C12H25NO5 (P1): calculated and measured properties

Volume: calculated: r2SCAN+rVV10 7.86 Å³/atom | lab: 8.26 Å³/atom (120 K, diffraction)